First-principles data

revPBE+D3 predicts that cyclohexasulfur (sulphur) has an average volume per atom of 20.9 Å³/atom. In the lab, it shows a volume of 23.56 Å³/atom (183 K, diffraction).

PBE0 gives potassium tetraborate (K2B4O7) in P-1, #2 a calculated lowest direct bandgap of 7.35 eV.

HSE06+D3 gives monoclinic Ni3Ta a length of lattice vector a of 4.438 Å, a length of lattice vector b of 4.983 Å, a lattice parameter c of 8.452 Å and a lattice angle β of 100.96 degrees. When Ni3Ta (P21/m) is measured, a = 4.532, b = 5.125, c = 8.632 Å (quoted cell, on the paper's own axes).

B3LYP gives NaCl-type lanthanum monoselenide a length of lattice vector a of 6.173 Å. Experiment gives it a = 6.044 Å (diffraction).

HSE06 gives InPS4 in I-4 a heat of formation of -0.45 eV/atom.

r2SCAN+rVV10 gives spinel zinc thiochromite in Fd-3m, #227 an isotropic shear modulus of 46.9 GPa, a tensile modulus (isotropic) of 122 GPa, a Poisson's ratio of a randomly oriented polycrystal of 0.297, a C11 of 147 GPa, a C12 of 75.8 GPa and a C13 of 75.8 GPa.

PBE+D3 predicts that double perovskite barium zinc tungstate (remark: of the electrons alone, at long wavelengths) has a refractive index n of 2.22 and a double refraction of 0.000.

r2SCAN+rVV10 gives rock-salt RbI in Fm-3m (remark: without LO-TO splitting) a maximum zone-center phonon frequency (no LO-TO splitting) of 82 cm^-1. Measurements on RbI (Fm-3m) find a highest zone-centre phonon of 76 cm⁻¹ (film, far-infrared transmission).

vdW-DF-cx gives hcp Mg in P63/mmc (remark: without LO-TO splitting) a maximum zone-center phonon frequency (no LO-TO splitting) of 245 cm^-1. As measured, Mg (P63/mmc) has a highest zone-centre phonon of 7.23 THz (hcp, 290 K, Γ3+ mode, from force-constant fit to measured phonon data).

PBEsol gives nickel orthovanadate (Ni3V2O8) in Cmce, #64 an isotropic shear modulus of 66.3 GPa, a tensile modulus (isotropic) of 173 GPa, a Poisson's ratio of a randomly oriented polycrystal of 0.306, a C11 of 233 GPa, a C12 of 106 GPa and a C13 of 101 GPa.

revPBE predicts that potassium hydroxide (KOH) in P2_1/c, #14 has a heat of formation of -1.23 eV/atom. Measurements on KOH (P21/m) find a formation enthalpy of -425.85 kJ/mol (298 K).

r2SCAN predicts that Bi2I4O13 in P212121 has an average volume per atom of 15.9 Å³/atom. Experimentally, Bi2I4O13 (P212121) has a volume of 15.62 Å³/atom (163 K, diffraction).

B3LYP gives spinel cadmium indate in Fd-3m, #227 an average volume per atom of 14.3 Å³/atom. In experiments on it, the volume is 13.75 Å³/atom (diffraction).

optB86b-vdW predicts that scheelite SrWO4 in I41/a has a heat of formation of -2.84 eV/atom. Experimentally, it has a formation enthalpy of -1621.3 kJ/mol (298 K).

HSEsol gives anosovite-type tantalum(V) nitride an ω_max(Γ) with LO-TO splitting of 990 cm^-1.

vdW-DF3-opt2 predicts that pyrochlore lanthanum zirconate has an average volume per atom of 14.3 Å³/atom. Measurements on it find a volume of 14.26 Å³/atom (diffraction).